compound	space group	case	method	remark	result	lab value
VZn3	Pm-3m	(111) surface, 4.3 Å film	AM05	-	surface energy σ 2.13 J/m²	-
C₂HfSi	R3m	Bi_Hf, under +2.25% of biaxial strain in the (0001) plane (on the ordered crystal's own axes), 1 in 7	DFT-r2SCAN	doubtful	M_tot per cell 1 Bohr magnetons	-
Ga₂SeTe	P-6m2	Va_Se⁰, 32-atom cell, from the pure elements	PBE+D3(BJ)	doubtful	formation energy 3.11 eV	-
FePd (iron palladium)	P6₃/mmc	Va_Fe⁰, 36-atom cell	DFT-PBEsol	-	density of electronic states g(E) within roughly 0.4 eV on either side of the Fermi level 0.980 states/eV per atom; spin polarization ratio near the Fermi energy -61.91 %; M_tot per cell 54.41 Bohr magnetons; maximum spin magnetic moment on a single atom 2.909 Bohr magnetons	-
GeSeSn₂Te₂	P3m1	-	DFT-PBEsol	-	shear modulus (VRH average) 27.94 GPa; VRH Young's modulus 68.91 GPa; C11 90.22 GPa; C12 22.01 GPa; C13 29.35 GPa	-
B20 manganese monosilicide(001) slab	P2₁3	6.7 Å film	WC	-	E_vac − E_F 4.21 eV	-
NiRu(11-20) slab	R-3m	3.9 Å film	MACE-MPA-0 (machine-learned potential)	-	surface energy σ 2.43 J/m²	-
Sb₂SeTe₂	R3m	ultrathin sheet, 3 layers	PBE+D3(BJ)	-	average nearest-neighbor distance 2.953 angstrom; geometric thickness (center to center of the outermost atoms) 26.74 angstrom; avg. interlayer spacing 9.749 angstrom	-
Pt2GeSi	Pmn21	(100) surface, 7.3 Å film	DFT-PBEsol	-	average nearest-neighbor distance 2.401 angstrom; slab thickness between the outermost nuclei 5.832 angstrom; minimum atomic pair distance r_min 2.338 angstrom	-
Ta₂O₅ (tantalum pentoxide)	Cmmm	(110) surface, 3.7 Å film	DFT (LDA)	-	surface energy σ 0.78 J/m²	-
C₄HfZr₃	Cmmm	-	DFT-PBE	-	density 8.025 g/cm³; average nearest-neighbor distance 2.342 angstrom; unit-cell parameter a 6.639 angstrom; b lattice parameter 9.390 angstrom; c-axis lattice parameter 3.320 angstrom; mean separation ⟨d⟩ between carbon and its 6 closest neighbors 2.348 angstrom	-
epsilon-tantalum nitride	P-62m	-	DFT-PBEsol	-	atomic volume 11.2 Å³ per atom	volume 11.34 Å³/atom (diffraction)